Formula  Theory  Volume [Å³/atom]  observed
LiNbO3-type LiTaO3  CHGNet 0.3.0 (machine-learned potential)  10.9  volume = 10.56 Å³/atom (diffraction)